Computed values

LAK run on LiSrZrNbO6 (space group F-43m) finished: volume = 13.5 Å3/atom
PET-OMat-S (machine-learned potential) run on Al (space group Im-3m, no. 229) finished: volume = 17.1 Å3/atom [experiment: Al (Fm-3m): volume 16.60 Å³/atom (diffraction)]